First-principles data

We ran GGA-PBE on NbFeB [Fmmm] and found that its mass density is 7.683 g/cm^3, its mean nearest-neighbour (NN) spacing is 2.308 Å, its cell length a is 4.715 Å, its b is 7.449 Å, its lattice constant c is 7.856 Å and its mean Nb-site bond distance (CN = 15) is 2.711 Å.

When CsBrF6 [R-3] (-0.75% uniaxial strain along [0001]) is calculated with GW (G0W0 from PBEsol), the calculated bandgap is 7.08 eV.

When BaB6 [Pm-3m] (+1.5% biaxial strain in the (111) plane) is calculated with PET-OMat-S (machine-learned potential) (remark: without LO-TO splitting), the highest phonon wavenumber at q = 0 (without LO–TO splitting) is 1048 cm-1.

When Al₂Ba₃O₈Zr [Cm] is calculated with SevenNet-0 (machine-learned potential), the formation enthalpy is -2.92 eV/atom.

When La₄N₂Te₃ [Pnnm] is calculated with vdW-DF-cx (remark: doubtful: it includes the strain energy of another functional's geometry), the formation enthalpy is -1.67 eV/atom.

We ran PET-OMat-S (machine-learned potential) on GeN₄Si₂ [P2₁/m] (+0.5% biaxial strain in the (100) plane) and found that its strain energy per atom is 0.708 meV atom⁻¹ and its ⟨σ∥⟩ (tension positive) is 2.044 GPa.

When GaInO₃ [Cm] (-3% biaxial strain in the (100) plane) is calculated with GGA-PBE, the first-shell Ga bond distance (max.) is 2.184 Å and the lattice strain perpendicular to the (100) planes is 5.557 %.

We ran GGA-PBEsol on Al₂Ga₂N₃Sb [P3m1] and found that its DOS within ~0.2 eV of EF is 0.171 states/eV per atom.

When NbO₈Ru₃ [R3̄] is calculated with GFN1-xTB (tight binding) (remark: without LO-TO splitting), the highest phonon wavenumber at q = 0 (without LO–TO splitting) is 454 cm-1.

When CoRuAl [F-43m] is calculated with GGA-PBEsol, the formation enthalpy is 0.25 eV/atom.

We ran LAK on ReS₈SnW₂ [P3m1] and found that its DOS within ~0.4 eV of EF is 0.204 states/eV per atom.

When GePb₄Se₃Te₂ [Cm] (on the lattice of Pb4SnSe3Te2) is calculated with PW91, the calculated bandgap is 0.47 eV.

We ran LAK on TaNbO4 [Cmmm] (remark: doubtful: it includes the strain energy of another functional's geometry) and found that its formation enthalpy is -2.88 eV/atom.

Experimentally, unstrained WMoS4 (alloy, P63/mmc) has a band gap of 1.4 eV (photoluminescence at ambient conditions). When WMoS4 [Cm] (-3.6% biaxial strain in the (100) plane) is calculated with GGA-PBE, the calculated bandgap is 1.11 eV.

When GeO₂Zn [Pmc2₁] is calculated with GGA-PBEsol, the directional harmonic mean hole mass ⟨1/mh*⟩⁻¹ is 1.027 m_e.

When Lu3V3C5 [P63/mmc] is calculated with GGA-PBE, the magnetization M is 0.00 μ_B/atom.

We ran PET-OMat-S (machine-learned potential) on CuPt-ordered In₀.₅Ga₀.₅Sb [R3m] and found that its C44 is 18.36 GPa, its Poisson's ratio from the Hill-averaged bulk and shear moduli is 0.278, its HV (empirical estimate) is 3.095 GPa, its longitudinal sound speed in the polycrystalline material is 3.537 km s⁻¹, its transverse elastic wave velocity in the polycrystal is 1.960 km s⁻¹ and its elastic Debye temperature θD is 202.0 K.

When an atomically thin sheet of MoSe₂ (molybdenum diselenide) (+2% uniaxial strain in its plane, at right angles to a shortest lattice vector) is calculated with optB86b-vdW, the valence band maximum below the vacuum level is 5.53 eV.

We ran MACE-MPA-0+D3(BJ) (machine-learned potential) on Ba₃O₉SnZr₂ [P4/mmm] and found that its compression modulus is 149 GPa.

We ran PET-MAD-S 1.6 (machine-learned potential) on ordered AlP₀.₂₅As₀.₇₅ [Amm2] and found that its volume per atom is 22.3 A^3/atom.

When Al₂BiNi₆Sb [Pmm2] (on the lattice of Ni6In2BiSb) is calculated with GGA-PBEsol, the calculated bandgap is 0.00 eV.

We ran PET-OMAD-S (machine-learned potential) on MoTi [Cmmm] (+1.12% shear strain between [100] and [010]) and found that its strain energy per atom is 0.178 meV atom⁻¹ and its σ_shear is 0.353 GPa.

We ran GGA-PBEsol on HfZrMo2C4 [C2/m] (-0.8% biaxial strain in the (001) plane) and found that its first-shell Mo bond distance (max.) is 2.256 Å and its lattice strain perpendicular to the (001) planes is 0.696 %.

When ordered Cd₂In₀.₅Ga₀.₅O₃ [P2/m] is calculated with r²SCAN, the DOS within ~0.4 eV of EF is 0.150 states/eV per atom.

When BaGe₂Rh₂ [I4/mmm] is calculated with DFT-LDA, the formation enthalpy is -0.77 eV/atom.

Experiment gives unstrained BP (F-43m) a band gap of 2.0 eV (300 K). When zinc-blende BP [F-43m] (-1.5% uniaxial strain along [111]) is calculated with GGA-PBE, the calculated bandgap is 1.09 eV.

We ran SCAN on La₂O₆ScY [P3m1] and found that its directional harmonic mean hole mass ⟨1/mh*⟩⁻¹ is 2.850 m_e.

When CaNb₂O₆Pb [Amm2] (-1.5% uniaxial strain along [100]) is calculated with SevenNet-l3i5 (machine-learned potential), the strain energy per atom is 2.417 meV atom⁻¹ and the tension-positive uniaxial stress is -3.825 GPa.

When ordered Cd₁.₅Mg₀.₅SnO₄ [Pm] (+2% biaxial strain in the (100) plane, other dimensions held) is calculated with GGA-PBEsol (remark: doubtful), the directional harmonic mean hole mass ⟨1/mh*⟩⁻¹ is 3.734 m_e and the strain energy per atom is 8.836 meV atom⁻¹.

We ran GGA-PBEsol on ordered Hf₀.₅Zr₀.₅O₂ [P4̄m2] (-0.8% biaxial strain in the (001) plane) and found that its volume per atom is 10.8 A^3/atom.

We ran GGA-PBEsol on Al₂In₄N₅Sb [Cm] and found that its volume per atom is 16.7 A^3/atom.

When ordered Mg₀.₅Cd₀.₅WO₃ [Pmn2₁] (-2.4% biaxial strain in the (010) plane) is calculated with PET-OMAD-S (machine-learned potential), the strain energy per atom is 10.40 meV atom⁻¹ and the ⟨σ∥⟩ (tension positive) is -6.785 GPa.